## Na6MgZr3Si2O8(PO4)4 (P1, No. 1)
r2SCAN+rVV10 results
average volume per atom: 12.8 Å³/atom

## HfTiAl (P-3m1)
r2SCAN meta-GGA results
bulk modulus K: 113 GPa

## Sr3(BO3)2 (R-3c, No. 167)
an optimally tuned hybrid with spin-orbit coupling results
computed Eg: 7.85 eV

## Ba6Ru3O12Cl2 (P-3m1, No. 164), (01-11) surface
r2SCAN meta-GGA results
remark: may be polar
surface formation energy: 0.58 J m⁻²

## La5AlSi2O13 (Pm, No. 6)
r2SCAN meta-GGA results
bulk modulus K: 129 GPa

## L21 Co2VSn
r2SCAN meta-GGA results
magnetic moment: 0.75 μ_B/atom
experiment: saturation moment per atom 0.3 μB (L2_1)

## Cs2AgTaS4 (Fddd, No. 70)
HSE06 hybrid DFT results
computed Eg: 3.50 eV

## L11 PdPt
r2SCAN+rVV10 results
average volume per atom: 14.9 Å³/atom

## Cu2GeSe2S (Imm2, No. 44)
r2SCAN meta-GGA results
average volume per atom: 20.5 Å³/atom

## Ga2SnTe (I-42d, No. 122)
HSE06 hybrid DFT results
computed Eg (direct): 0.60 eV

## YNi2Si (Pnma)
r2SCAN meta-GGA results
enthalpy of formation: -0.71 eV atom⁻¹

## ZnMn3Te4 (P-43m, No. 215)
HSE06 hybrid DFT results
computed Eg: 2.45 eV

## ScZr6N8 (Fm-3m, No. 225)
a learned potential, on slabs that it relaxed and DFT didn't results
weighted surface energy ⟨γ⟩ from the Wulff construction (slabs optimised with an ML potential, not with DFT): 1.80 J m⁻²
percentage area of the dominant form in the equilibrium habit, from slabs optimised with a machine-learned interatomic potential and not DFT: 93.9 %
flatness of the equilibrium crystal shape from slabs relaxed with a machine-learning potential rather than DFT: 1
Wulff shape elongation (MLIP-relaxed slabs, no DFT relaxation): 1
equilibrium morphology sphericity (slabs optimised by ML potential, not by DFT): 0.82

## Sr2PdSn6 (P-3m1, No. 164)
r2SCAN meta-GGA results
magnetic moment: 0.00 μ_B/atom

## Al2Se3 (Cc, No. 9)
r2SCAN meta-GGA results
density: 3.81 g/cc
signed distance to the hull of all other phases (positive above): -44 meV per atom
E_coh: 3.96 eV atom⁻¹
experiment: density 3.91 g/cm³ (monoclinic); Al2Se3 (phase not stated): cohesive energy 3.93 eV per atom (heats of formation)

## B82-Zr2Al (P63/mmc), (10-13) surface
r2SCAN meta-GGA results
E_vac − EF: 3.61 eV

## K16Na16PbO3(TeO3)15 (P3, No. 143), non-spin-polarized
r2SCAN meta-GGA results
average volume per atom: 17.8 Å³/atom

## HfMo2O8 (P213)
r2SCAN meta-GGA results
average volume per atom: 17.4 Å³/atom

## Ba4SbAsO (I4mm, No. 107), (101) surface
r2SCAN+rVV10 results
surface formation energy: 0.59 J m⁻²

## Ca2CrWO6 (P-1, No. 2)
r2SCAN+U results
bulk modulus K: 185 GPa

## Li2TiF6 (P42/mnm)
r2SCAN+rVV10 results
average volume per atom: 10.3 Å³/atom
experiment: volume 10.64 Å³/atom (diffraction)

## TaNi6Al (P6_3/mmc, No. 194), zinc in an interstitial position (Zn_i)
r2SCAN meta-GGA results
remark: with one Ni atom pushed out of its site, with the framework broken
binding energy Eb of one inserted Zn atom: -4.21 eV

## Sr4FePtO8 (Cmmm, No. 65)
r2SCAN meta-GGA results
enthalpy of formation: -2.32 eV atom⁻¹

## InGa7Si8O28 (P1)
HSE06 hybrid DFT results
computed Eg: 5.53 eV